DFT results

According to DFT-PBE, a neutral Cd-on-Te antisite (next to 3 Ni and 3 Ti) in a sheet of CdNiTiTe4 (28-atom cell) has a thickness d from the bottommost to the topmost atom of 10.83 Å, an average outward displacement of the defect's nearest neighbors of 0.060 Å and a maximum change in position of a host atom of 0.192 Å. According to r²SCAN+D3(BJ), a neutral H interstitial in HfZrS2Se2 [Pm] (24-atom cell) has a maximum change in position of a host atom of 0.145 Å. At the MACE-MPA-0 (machine-learned potential) level, NbRuSb half-Heusler(110) (4.4 Å film) shows a surface energy of 1.57 J/m^2. At the DFT-PBE level, KMnS2(001) [C2/c, monoclinic] (7.3 Å film) shows an average distance from each atom to its closest neighbor of 2.458 Å, a slab thickness d between the centres of the outermost atoms of 6.528 Å and a smallest interatomic separation of 2.114 Å. At the SevenNet-l3i5 (machine-learned potential) level, a neutral Ga-on-Fe antisite in Fe2Co3Ga [P4/mmm] (24-atom cell, from the pure elements) shows a formation enthalpy of -0.71 eV. According to DFT (r2SCAN), Ni substituting for Co in a sheet of NbCoTe2 (1 in 8) has a calculated energy of the lowest unoccupied state relative to the highest occupied state of 0.000 eV. According to WC, ordered Ga0.5Al0.5P(11-20) [R3m, rhombohedral] (11.7 Å film) has an electron affinity (EA) of 4.24 eV. At the DFT (LDA) level, Pb3C2Ge(11-20) [P3m1, trigonal] (6.0 Å film) (remark: doubtful: it includes the strain energy of another functional's geometry) shows a surface energy of -0.12 J/m^2. According to DFT-PBE, a neutral S vacancy (site 1 of 5) in HgZn5S5Te [P3m1] (36-atom cell, from the pure elements) has a formation enthalpy of 3.56 eV. According to DFT-PBEsol, Pd3PtHg2Te6 [C2/m, monoclinic] (remark: doubtful) has a heat of formation of -0.29 eV per atom. At the DFT-PBEsol level, Si3CGe2(11-20) [P3m1, trigonal] (3.6 Å film) shows an electron affinity (EA) of 4.41 eV. According to optB88-vdW, Mg8SnSi2Ge [I4/mmm, tetragonal] has a heat of formation of -0.23 eV per atom. According to DFT (LDA), As2STe2(010) [Cm, monoclinic] (5.9 Å film) (remark: doubtful: it includes the strain energy of another functional's geometry) has a surface energy of 0.40 J/m^2. At the DFT (r2SCAN) level, InGa2As3 [Cmc21, orthorhombic] shows a cell parameter a of 12.29 Å, a lattice parameter b of 7.099 Å, a lattice parameter c of 6.740 Å, a volumetric mass density of 5.411 g/cm³, an average distance from each atom to its closest neighbor of 2.484 Å and a smallest interatomic separation of 2.453 Å. At the DFT (r2SCAN) level, the (001) surface of rock-salt ZrC [Fm-3m] (14.0 Å film) shows a surface energy of 1.71 J/m^2. In the lab, ZrC (Fm-3m) shows a mean surface energy of 0.9 J/m². At the rSCAN level, a neutral V(Y) center in YSc2AlN4 [R3m, rhombohedral] (32-atom cell, from the pure elements) (remark: doubtful: it includes the strain energy of another functional's geometry) shows a formation enthalpy of 8.02 eV. At the DFT (r2SCAN) level, a neutral V(Ti) center in TiPdGe [P31m, trigonal] (27-atom cell) shows a D(E) averaged from about 0.4 eV below to about 0.4 eV above EF of 0.588 states/eV per atom. According to PBE+rVV10L, cubic GaSb(110) (8.8 Å film) has a valence band maximum below the vacuum level of 4.55 eV. Experimentally, the (110) surface of GaSb (F-43m) has an ionisation energy of 4.91 eV ((110) face). According to DFT (r2SCAN), the (100) surface of LaPd2Sb2 [P4/nmm] (4.6 Å film) has a workfunction of 4.33 eV. According to rSCAN, a sheet of 3R-WS2 (2 layers) (remark: doubtful) has an electron affinity (EA) of 3.96 eV. According to hybrid DFT (HSE06), a Ge(Ga) center in a sheet of InGaSSe (1 in 9) (remark: doubtful: the k-mesh, or the interpolation on it, may be too coarse) has a calculated maximum gap around the Fermi energy of 1.103 eV, a net spin magnetization integrated over the cell of 1 μB and a maximum local spin moment of 0.169 μB. According to DFT-PBE, a Sb(Ge) center in ZnGeN2 [P3m1, trigonal] (1 in 9) (remark: doubtful) has an energy of substitution of 2.13 eV. According to DFT-PBE, a sheet of Pd2TeS3 (remark: doubtful) has a valence band maximum below the vacuum level of 5.11 eV. At the MACE-MPA-0+D3(BJ) (machine-learned potential) level, Mg2Ge3O8 [C2/m, monoclinic] shows a heat of formation of -2.24 eV per atom. According to HSE06@PBE, Cs2RbI3(110) [I4/mmm, tetragonal] (11.3 Å film) has a valence band maximum below the vacuum level of 6.14 eV. At the SevenNet-l3i5 (machine-learned potential) level, a neutral Zn-on-Mg antisite in Mg3ZnO4 [Pm-3m] (32-atom cell, from the pure elements) shows a formation enthalpy of 2.81 eV. At the DFT-PBEsol level, TlAlPSb [P3m1, trigonal] shows a V/N of 28.1 A^3/atom. According to RPBE, a sheet of InSbTe3 (remark: doubtful) has a valence band maximum below the vacuum level of 4.70 eV. At the PBE+D3 level, a sheet of AgAlCl4 [C2/m, monoclinic] (2 layers) shows a hole effective mass (harmonic mean over directions) of 2.254 m0. At the DFT-PBEsol level, theta-Al2O3(110) (5.7 Å film) (remark: doubtful: it includes the strain energy of another functional's geometry) shows a surface energy of 1.78 J/m^2. Measurements on Al2O3 (phase not stated) find a mean surface energy of 0.905 J/m² (face). According to DFT (LDA), Cd4Se3Te [Cm] (remark: doubtful: the gap is so narrow that the bands may be crossed or inverted) has a calculated band gap Eg of 0.05 eV. At the DFT-PBEsol level, a (110) slab of tiemannite (HgSe) (8.7 Å film) shows a valence band maximum below the vacuum level of 5.29 eV. As measured, HgSe (F-43m) has an ionisation energy of 5.8 eV (photoelectric threshold).